Calculated properties

| formula | symmetry | system | observed | functional | result |
|---|---|---|---|---|---|
| O2 Te1 Y2 | I4/mmm, No. 139 | -0.8% (110) biaxial strain | - | GGA-PBEsol | atomic volume 18.4 Å3/atom |
| Ir1 Nb1 Pb1 | F-43m, No. 216 | - | - | GGA-PBEsol | electron effective mass 0.23 m0 |
| Cs2AgSbCl6 double perovskite | Fm-3m, No. 225 | - | - | r²SCAN | computed electronic band gap 1.62 eV |
| Cs1 Sn1 Te3 | P-1, No. 2 | - | - | r²SCAN | bulk modulus 11 GPa |
| Ca1 Co1 P2 Rh1 | I-4m2, No. 119 | - | - | r²SCAN | lattice constant a 3.963 Å; length of lattice vector c 9.544 Å; D_calc 5.845 g/cm^3; average nearest-neighbor distance 2.462 Å; distance from rhodium to the closest atom in its first coordination shell 2.317 Å; distance from Rh to its farthest first-shell neighbor 2.317 Å |
| B2 Ca1 Co3 | P6/mmm, No. 191 | - | - | HSE | computed electronic band gap 0.00 eV |
| O4 P1 Sc1 | P21/c, No. 14 | constrained to the ScSbO4 lattice | unstrained O4 P1 Sc1 (I41/amd): optical gap = 7.5 eV (powder, exciton peak in VUV luminescence excitation spectrum) | WC | computed electronic band gap 2.18 eV |
| Ge1 Mg1 S4 Tl2 | I-42m, No. 121 | - | - | r²SCAN | atomic volume 24.6 Å3/atom |